AuZnP3 [C2/m], +3% uniaxial strain along [100] by SevenNet-0 (machine-learned potential) → atomic volume 19 Å³ per atom
InGa3Al2N6 [Cm], +1% uniaxial strain along [100] by MACE-MPA-0 (machine-learned potential) → atomic volume 12 Å³ per atom
Li$_4$GeSiS$_6$ [No. 8] by PET-OMat-S (machine-learned potential) → atomic volume 20 Å³ per atom
Pb$_2$SnTiO$_6$ [No. 123] by PBEsol → atomic volume 13 Å³ per atom
GeSi$_4$C$_4$Sn [No. 156] by PBE → atomic volume 13 Å³ per atom
Ti$_2$HfMoC$_4$ [No. 12], -1.2% strain applied along the [010] axis by PET-OMAD-S (machine-learned potential) → atomic volume 10 Å³ per atom
Cr$_2$FeRuN [No. 123], +2% (110) biaxial strain by PBEsol → atomic volume 11 Å³ per atom
Li2MgSb [P63/mmc] by PW91 → atomic volume 23 Å³ per atom
cubic pyrochlore scandium pyrogermanate, +1.6% (111) biaxial strain by MACE-MPA-0 (machine-learned potential) → atomic volume 11 Å³ per atom
HfSnO$_4$ [No. 65] by PBE → atomic volume 13 Å³ per atom
Rh$_3$PtNi$_2$Al$_6$ [No. 99], -0.75% (001) biaxial strain by PET-OMat-S (machine-learned potential) → atomic volume 13 Å³ per atom
In3N2P [P3m1] by PET-OMat-S (machine-learned potential) → atomic volume 19 Å³ per atom
body-centered cubic palladium by PW91 → atomic volume 15 Å³ per atom [measured: Pd (Fm-3m): volume 14.71 Å³/atom (diffraction)]
calcium orthostannate [No. 55], -1% strain applied along the [001] axis by PBE+D3 → atomic volume 13 Å³ per atom [measured: unstrained Ca2SnO4 (Pbam): volume 13.02 Å³/atom (diffraction)]
K$_2$CuSbCl$_6$ [No. 225] by rev-vdW-DF2 → atomic volume 27 Å³ per atom
CoNi6Cu [P4/mmm] by EAM (force field) → atomic volume 11 Å³ per atom